Calculated properties

Task: estimate the PBE result for MoPAs (space group #8) (+1.6% [100] uniaxial strain).
Answer: atomic volume 16.3 Å³ per atom

Task: estimate the PET-OMat-S (machine-learned potential) result for RuPt5GeSi5 (space group #6).
Answer: atomic volume 14.9 Å³ per atom

Task: estimate the PBE result for RuPd2NiSi4 (space group #6) (-1.2% [100] uniaxial strain).
Answer: atomic volume 14.0 Å³ per atom

Q: What does PBEsol give for Mn3Al (space group I4/mmm) (+1% biaxial strain in the (001) plane)?
A: The atomic volume is 12.0 Å³ per atom.

Q: What does MACE-MPA-0 (machine-learned potential) give for NiPd5Ge2Si (space group #6)?
A: The atomic volume is 14.9 Å³ per atom.

Q: What does PBE+D4 give for Cd2SSe (space group #156) (+2.25% equibiaxial strain in (0001))?
A: The atomic volume is 27.6 Å³ per atom.

Task: estimate the PBE+D3(BJ) result for InGa3Se3S (space group #156).
Answer: atomic volume 24.8 Å³ per atom

Q: What does optB86b-vdW give for Ru3SnC (space group #221)?
A: The atomic volume is 13.5 Å³ per atom.

Q: What does PBEsol give for ScZnAlO4 (space group #160) (-1% equibiaxial strain in (0001))?
A: The atomic volume is 10.7 Å³ per atom.

Task: estimate the optB88-vdW result for HfZr2CN2 (space group #156).
Answer: atomic volume 12.4 Å³ per atom

Task: estimate the LDA result for Na3InF6 (space group #225) (at 20 GPa).
Answer: atomic volume 11.6 Å³ per atom

Q: What does PBE+D3(BJ) give for Sb4Se3Te3 (space group #6) (-3% [100] uniaxial strain)?
A: The atomic volume is 29.1 Å³ per atom.

Q: What does MACE-MPA-0 (machine-learned potential) give for Ta3NbC4 (space group #65) (+3% equibiaxial strain in (001))?
A: The atomic volume is 11.7 Å³ per atom.

Q: What does PET-OMat-S (machine-learned potential) give for TiW4 (space group #12)?
A: The atomic volume is 16.1 Å³ per atom.

Q: What does PBE give for SrCaW2O8 (space group I-4) (at 15 GPa)?
A: The atomic volume is 12.3 Å³ per atom.

Task: estimate the SevenNet-l3i5 (machine-learned potential) result for InCuAl2O4 (space group P-6m2).
Answer: atomic volume 11.3 Å³ per atom

Q: What does r²SCAN give for K4TiCO6 (space group #5)?
A: The atomic volume is 16.5 Å³ per atom.

Q: What does PBE+D3(BJ) give for PbHgS2 (space group #160) (at 1.5 GPa)?
A: The atomic volume is 22.8 Å³ per atom.

Task: estimate the optB88-vdW result for TiNbAl6 (space group #65) (-0.5% [100] uniaxial strain).
Answer: atomic volume 16.2 Å³ per atom

Q: What does PET-OMat-S (machine-learned potential) give for Ti3Co2NiSi3 (space group #38) (-3% [100] uniaxial strain)?
A: The atomic volume is 12.9 Å³ per atom.

Task: estimate the PBEsol result for Sr2CuCoO6 (space group #123) (+2% [100] uniaxial strain).
Answer: atomic volume 11.1 Å³ per atom

Experiment gives GeZrO4 (I41/a) a volume of 10.41 Å³/atom (diffraction).
Q: What does PBEsol give for GeZrO4 (space group #166)?
A: The atomic volume is 10.0 Å³ per atom.

When Rh (Fm-3m) at ambient pressure is measured, the volume is 13.75 Å³/atom (diffraction).
Q: What does PET-OMat-S (machine-learned potential) give for hcp Rh (space group #194) (at 3 GPa)?
A: The atomic volume is 13.9 Å³ per atom.

Task: estimate the PBEsol result for Al3InP4 (space group #215).
Answer: atomic volume 21.6 Å³ per atom